CaSF (Cmce) by DFT (r2SCAN) => mean atomic volume 17.2 Å³ per atom
NiMnO3 (C2/m) by hybrid DFT (HSE06) => calculated direct gap E_g^dir 3.38 eV, density ρ 5.21 g/cm^3, decomposition energy ΔE_d (compound minus competing phases) 69 meV/atom; vs experiment: NiMnO3 (rhombohedral, R-3): band gap 2.2 eV (nanostructure, UV-visible absorption)
CuMgBeAlS4 (Pc, monoclinic) by DFT (r2SCAN) => calculated band-gap energy 3.17 eV
Sb4Te (P-3m1, trigonal) by r2SCAN+D4 => modulus of rigidity 24 GPa, Young's modulus 58 GPa